DFT results

crystal  symmetry  method  minimum direct band gap (evGW0) [eV]  experiment
KNa$_{3}$Al$_{4}$S$_{6}$ (potassium sodium aluminum sulfide)  C2/m  evGW0 from r2SCAN  4.30  -
NASICON-type CsHf$_{2}$(PO$_{4}$)$_{3}$  -  evGW0 from r2SCAN  8.98  -
Mg$_{2}$Cd$_{3}$Se$_{5}$ (magnesium cadmium selenide)  I$\bar{4}$m2  evGW0 from r2SCAN  2.83  -
Ag$_{2}$ZnSiSeS$_{3}$  Cm  evGW0 from r2SCAN  2.48  -
Bi$_{2}$GeTe$_{4}$  R$\bar{3}$m  evGW0 from r2SCAN  1.05  band gap 0.18 eV
Ag$_{3}$SF  R3  evGW0 from r2SCAN  1.92  -
1T-HfSe2  P-3m1  evGW0 from r2SCAN  2.52  smallest direct gap 2.02 eV (1T, reflectivity)
Ag$_{2}$MgSiS$_{4}$  Pc  evGW0 from r2SCAN  3.78  -